Calculated properties

* anatase HfO2 (space group I41/amd, no. 141): PET-OMat-S+D3(BJ) (machine-learned potential) volume 14.0 Å³ per atom [experiment: HfO2 (P21/c): volume 11.53 Å³/atom (diffraction)]
* Al7Mg (space group P-6m2, no. 187): PBE volume 17.2 Å³ per atom